First-principles data

Q: What does PBEsol give for L11 CuPt (space group R-3m, #166) (biaxially strained by +1% in the (0001) plane)?
A: The out-of-plane (c-axis) ρλ product is 15.98 10⁻¹⁶ Ω m², the strain energy per atom is 3.227 meV/atom and the average in-plane stress (tensile positive) is 3.979 GPa.

Task: estimate the PBE result for B2 RuSi.
Answer: V/N 12.6 Å³/atom

Q: What does PBEsol+D3(BJ) give for T2-MgAl2C2 (space group P-3m1)?
A: The electron effective mass is 0.36 m0.

Q: What does MS2 give for fluorite CdF2 (space group Fm-3m) (+1.6% biaxial strain in the (001) plane) (remark: doubtful)?
A: The hole effective mass (harmonic mean over directions) is 2.721 m0.

Task: estimate the PET-OMAD-S (machine-learned potential) result for ZrCoBi (space group F-43m).
Answer: V/N 19.3 Å³/atom

Q: What does PBEsol give for Ta2TiB6 (space group R-3m)?
A: The bulk modulus is 303 GPa.

Q: What does PBE give for antifluorite Li2Te?
A: The bulk modulus is 26 GPa.

Q: What does PET-OMat-S (machine-learned potential) give for InSc2N3 (space group P-3m1, #164)?
A: The ΔH_f is -1.20 eV per atom.

Q: What does PET-OMAD-S (machine-learned potential) give for Al6PN5 (space group P31m, #157)?
A: The ΔH_f is -1.22 eV per atom.

Task: estimate the PBEsol result for ZrTi2C3 (space group Immm).
Answer: Debye characteristic temperature from elastic data 819.0 K

Task: estimate the PBEsol result for B2 RuSc.
Answer: highest Γ-point phonon frequency of the simulation cell 264.5 cm^-1, ν_VRH 0.336, longitudinal sound velocity v_l (polycrystalline) 5.527 km s⁻¹, transverse sound velocity v_t of the polycrystalline aggregate 2.748 km s⁻¹ and Debye characteristic temperature from elastic data 365.4 K

Task: estimate the vdW-DF-cx result for Rb (space group Im-3m, #229) (biaxially strained by +1.6% in the (111) plane).
Answer: density of states within about 0.2 eV of the Fermi energy 0.759 states/eV per atom, Fermi velocity averaged over the Fermi surface 8.102 10⁵ m/s, free-carrier plasma energy averaged over all directions 4.336 eV, intraband plasma energy for polarisation parallel to the basal plane 4.338 eV, unscreened plasma frequency along c 4.333 eV and orientation-averaged ρλ product 22.19 10⁻¹⁶ Ω m²
Measurements on unstrained Rb (Im-3m) find a plasma energy of 3.65 eV (from optical plasma edge, core polarisation neglected).

Task: estimate the PBEsol result for ω-Ti (at 12 GPa).
Answer: volume change -8.297 %

Q: What does PBE give for AlGaBP3 (space group P3m1, #156)?
A: The electron effective mass is 0.41 m0.

Q: What does GW (G0W0@PBE) give for antifluorite Rb2S (biaxially strained by -0.8% in the (001) plane)?
A: The calculated band gap E_g is 3.63 eV.

Q: What does PET-MAD-S 1.6 (machine-learned potential) give for rock-salt PbSe (space group Fm-3m) (-0.5% biaxial strain in the (111) plane)?
A: The V/N is 29.5 Å³/atom.
Experimentally, unstrained PbSe (Fm-3m) has a volume of 28.67 Å³/atom (298 K, diffraction).